Calculated properties

- rhombohedral C$_2$LaLu (R-3m, rhombohedral): DFT (PBEsol) V/N 16.7 Å³ per atom
- CsNa2Sb (Fm-3m): HSE06 hybrid DFT V/N 32.8 Å³ per atom
- monoclinic Al$_2$AsIn$_2$PSb$_2$ (Cm, monoclinic), uniaxial strain ∥ [100]: -0.5%: r2SCAN+SOC V/N 27.9 Å³ per atom
- 15R-zinc sulfide, +0.8% equibiaxial strain in (0001): r2SCAN meta-GGA V/N 19.8 Å³ per atom; vs experiment: unstrained ZnS (15-layer polytype, R3m): volume 19.85 Å³/atom (diffraction)
- trigonal CdHgMg$_2$Te$_4$ (P3m1, trigonal): r2SCAN meta-GGA V/N 34.6 Å³ per atom
- orthorhombic C$_4$HfTaV$_2$ (Pmm2, orthorhombic): DFT (PBEsol) V/N 10.2 Å³ per atom
- rhombohedral MgS$_3$Se$_2$Zn$_4$ (R3m, rhombohedral), uniaxial strain ∥ [1-100]: +1.2%: DFT (PBEsol) V/N 21.2 Å³ per atom
- rhombohedral In$_3$Mg$_2$Ru (R-3m, rhombohedral): r2SCAN+rVV10 V/N 20.8 Å³ per atom
- tetragonal GePbTe$_4$ (I422, tetragonal), +0.5% equibiaxial strain in (001): HSE06 hybrid DFT V/N 30.9 Å³ per atom
- hexagonal BeKSb (P6$_3$/mmc, hexagonal): DFT (PBEsol) V/N 26.8 Å³ per atom
- tetragonal InY$_{10}$Zn (I4/mmm, tetragonal): DFT-LDA V/N 27.5 Å³ per atom
- trigonal AlAs$_3$BGa (P3m1, trigonal), pressure: 10 GPa: WC V/N 18.0 Å³ per atom